Simulation summary

1. AlSi2ON3 [P21/m]: DFT (PBEsol) atomic volume 10.9 A^3/atom
2. Sr3RuO5 [P4/mmm]: r2SCAN meta-GGA atomic volume 14.7 A^3/atom
3. AlSiCN [P3m1]: DFT (PBEsol) atomic volume 10.4 A^3/atom
4. SnGeTe2 [R3m]: r2SCAN meta-GGA atomic volume 32.8 A^3/atom
5. WSb2 [C2/m]: r2SCAN+rVV10 atomic volume 21.3 A^3/atom
6. NaGaSb4 [F222]: r2SCAN+rVV10 atomic volume 31.8 A^3/atom
7. Rb5HoO4 [Pmmn]: r2SCAN+rVV10 atomic volume 24.4 A^3/atom
8. cinnabar CdTe: HSE06+D3 atomic volume 29.7 A^3/atom [measured: CdTe (F-43m): volume 34.01 Å³/atom (diffraction)]
9. Ba3BiN [R-3m]: r2SCAN+rVV10 atomic volume 33.6 A^3/atom
10. Ni4Ga3Al [Im-3m]: r2SCAN meta-GGA atomic volume 11.9 A^3/atom
11. Hg2SbF6 [I4/mmm]: r2SCAN+rVV10 atomic volume 18.5 A^3/atom
12. Ga2Te5 [P4/nnc]: r2SCAN+rVV10 atomic volume 31.8 A^3/atom
13. Ba4Pd [I4/mmm]: r2SCAN+rVV10 atomic volume 53.1 A^3/atom
14. Ba3Ta2O5N2 [Cmc2_1]: r2SCANh atomic volume 15.3 A^3/atom
15. Cu2AuGa8 [P4/mmm]: r2SCAN meta-GGA atomic volume 17.4 A^3/atom
16. Li2ZnGeO4 [Pmn2_1]: DFT (PBEsol) atomic volume 10.7 A^3/atom